HISS run on BN (Fmm2, #42), [100], [010] shear strain component = +4.5% finished: calculated band gap = 5.27 eV; vs lab value: unstrained BN (hexagonal, P63/mmc): band gap 6.0 eV
WC run on Pb2S3SeZn2 (P3m1, #156) finished: calculated band gap = 0.66 eV
DFT-PBEsol run on Ni5Al3 (Im-3m) finished: calculated band gap = 0.00 eV
rVV10 run on Co2RuTa2V (C2/m, #12) finished: calculated band gap = 0.00 eV
TM run on MgCu2O3 (Pmmn) finished: calculated band gap = 0.00 eV; vs lab value: band gap 1.0 eV
DFT-HSE06 run on CoMo3 (Immm, #71), [001] axis strained uniaxially by +0.5% finished: calculated band gap = 0.00 eV
AM05 run on AlAsGa3N3 (Cm, #8) finished: calculated band gap = 0.00 eV
r2SCAN+SOC run on MoTa2W2 (I4mm, #107), [100] axis strained uniaxially by +1% finished: calculated band gap = 0.00 eV
DFT-r2SCAN run on Hf2RhZn (P4/mmm, #123) finished: calculated band gap = 0.00 eV
DFT-HSE06 run on HfSi4Ti2W (Pmm2, #25) finished: calculated band gap = 0.00 eV
MN12-SX run on CuNb2Sb3 (P-4m2, #115), [001] axis strained uniaxially by -1.5% finished: calculated band gap = 0.00 eV
DFT-HSE06 run on CHf2N4 (P-3m1, #164), [0001] axis strained uniaxially by -2% finished: calculated band gap = 3.57 eV